Calculated properties

With r²SCAN, we obtain for GaMn5 (space group Cmmm) a ΔEf of -0.10 eV/atom.

With Slack's formula on r2SCAN's elastic constants, we obtain for BeMgS2 (space group Pna2_1) a Slack-model lattice thermal conductivity κL at 300 K of 4.3 W/(m·K).

With Boltzmann equation in PET-OMat, on a structure that the potential relaxed and DFT didn't, we obtain for EuO4Y2 (space group Fd-3m) (temperature: 300, grain: 20) an average phonon linewidth-to-frequency ratio at 300 K from the Boltzmann transport equation with a machine-learned interatomic potential of 1.79 %, a κC/(κP + κC) at 300 K (phonon BTE, ML potential) of 4.66 %, a MLIP-BTE ratio of four-phonon to total scattering for heat-conducting modes at T = 300 K of 5.6 % and a phonon MFP at 50% of cumulative κL at 300 K from the Boltzmann transport equation with an MLIP of 49.8 nm.

With r2SCAN+U with the gap of HSE06, with independent particles, we obtain for Ni2O8Te3 (space group C2/c) an optical constant k of the film at 248 nm of 0.42 and a film n at 248 nm of 2.76.

Calculations on CdP2 (space group I4122) with r2SCAN+rVV10 yield a κL along a at 300 K (BTE, r2SCAN) of 4.54 W/(m·K), a r2SCAN lattice thermal conductivity κL in the b direction at 300 K from the phonon Boltzmann equation of 4.54 W/(m·K), a r2SCAN BTE lattice thermal conductivity along c at 300 K of 7.60 W/(m·K), a MFP below which phonons contribute 50% of κ_lat at 300 K (r²SCAN, BTE) of 103.7 nm, a direction-averaged phonon thermal conductivity of the isotopically pure crystal at 300 K from the Boltzmann transport equation with r2SCAN of 5.66 W/(m·K) and a four-phonon (4ph) share of scattering among the phonons responsible for heat transport at 300 K from the Peierls–Boltzmann equation in r2SCAN of 8.4 %. In the lab, CdP2 (P43212) shows a thermal conductivity of 15 W/(m K) (single crystal, 300 K).

With r²SCAN, we obtain for an Ag2CaGa(110) slab (space group Pnma) a work function of 3.63 eV.

Calculations on Fe2La7Li3O16 (space group Cm) with HSE yield a calculated Eg of 3.33 eV.

With r2SCAN+rVV10, we obtain for Ca2Pd3 (space group Immm) a ΔEf of -0.66 eV/atom.

With r²SCAN, we obtain for LaN3V (space group P1) (temperature: 900, carriers: electrons, doping: 19) an n-type power factor anisotropy at 900 K (AMSET, best-axis peak over worst-axis value at the same doping) of 14.3, a zT_max (n-type, 900 K, assumed κ_lat) of 0.49, an electron DP constant of 0.9 eV, a high-frequency dielectric constant ε∞ used in the AMSET calculation of 10.4, a relative permittivity εr (static, AMSET input) of 27.2 and an effective PO phonon energy ħω_PO of 53 meV.

With PBEsol+U, on the structure from r2SCAN+U, of the electrons alone, at long wavelengths, we obtain for Ca4MnO5 (space group C2/m) a refractive index (RI) of 2.010 and a Δn of 0.009.

With r²SCAN, we obtain for O8Sn3Zn2 (space group P4_332) an electron effective mass in the lightest direction of 0.26 mₑ, a heaviest principal electron mass of 0.26 mₑ, an energy separation to the next conduction band at the CBM of 3.00 eV, a closest approach in energy of the next band to the lowest conduction band in the vicinity of the CBM of 2.70 eV, a splitting between the spin-up and spin-down conduction band minima of 0.00 eV and a mh* along the lightest direction of 5.66 mₑ.

Calculations on epsilon-Ag2O11V4 (space group C2/m) with HSE yield a static εr of 77.9.

With r2SCAN, from the optical spectrum, we obtain for ScCo3C (space group Pm-3m) an intraband plasma energy ħω_p of 3.31 eV.

Calculations on Cu2Nb2O7 (space group C2/c) with Meep, on r2SCAN+U with the gap of HSE06 yield an ER of the wire-grid polarizer (WGP) at 365 nm of 0.3 dB and a WGP transmittance at 365 nm of 96 %.

Calculations on perovskite CaO3Pb with PBE0 yield a calculated direct band gap of 2.45 eV, a calculated E_gap with SO coupling of 2.43 eV, a volumetric mass density of 7.25 g cm⁻³ and an energy above the convex hull of competing phases of 25 meV/atom.

Calculations on AlSi3Ti2 (space group Amm2) with r2SCAN, from the optical spectrum yield an intraband plasma energy ħω_p of 3.38 eV.

Calculations on Li2NiMn3O8 (space group R-3m) with r2SCAN+U yield a magnetic moment per atom of 0.50 μB/atom. As measured, LiNi0.5Mn1.5O4 (alloy, spinel) has a saturation moment per atom of 0.469 μB (4.2 K).

With PBE0, we obtain for YScO3 (space group Pnma) a calculated direct band gap of 7.13 eV, a calculated E_gap with SO coupling of 7.13 eV, a volumetric mass density of 4.95 g cm⁻³ and an energy above the convex hull of competing phases of 28 meV/atom. In the lab, YScO3 (Pnma) shows a density of 4.931 g/cm³ (perovskite, from unit-cell volume). In the lab, YScO3 (phase not stated) shows a band gap of 5.8 eV (film, co-sputtered on Ge).

Calculations on CdMg2Se5Zn2 (space group Imm2) with r²SCAN yield a volumetric mass density of 4.51 g cm⁻³, an energy above the convex hull of competing phases of 14 meV/atom and a cohesive energy per atom of 3.08 eV/atom.

With r2SCAN+D4, we obtain for 2H-WSe2 (space group P63/mmc) a ΔEf of -0.62 eV/atom. In experiments on WSe2 (P63/mmc), the formation enthalpy is -0.6402 eV/atom (298 K).

Calculations on O6PtSr3Zn (space group R-3c) with HSE06+D3 yield a magnetic moment per atom of 0.00 μB/atom.

With r²SCAN, we obtain for Ca3(BO3)P (space group P63/mmc) (temperature: 600, carriers: electrons, doping: 19) an AMSET electron mobility along the second-best axis at 600 K of 4 cm²/Vs, a relative contribution of polar optical phonons to electron scattering in the pure crystal at 600 K of 98 %, a polar optical phonon scattering rate of electrons in the pure crystal at 600 K of 444.3 per ps, a μn from AMSET at 600 K and 10¹⁹ electrons/cm³ of 3 cm²/Vs, an electrical conductivity at an electron concentration of 10¹⁹ cm⁻³ and 600 K (AMSET) of 5 S/cm and an AMSET power factor at 600 K and optimal electron doping along the most favourable axis of 7.2 μW/(cm K²).

With r²SCAN, we obtain for CsRh4Sb12 (space group Im-3) a root mean square Fermi velocity of 2.46 10⁵ m/s, a Drude plasma frequency for E ∥ a of 1.69 eV, an ωp (E ∥ b) of 1.69 eV and a plasma energy along the c direction of 1.69 eV.

Calculations on TeZn (space group P6_3mc) with r2SCAN, static, by perturbation theory yield a static second-harmonic d coefficient for like polarizations in the most favorable direction of 63.06 pm/V and a static Kurtz–Perry coefficient dKP of 31.71 pm/V.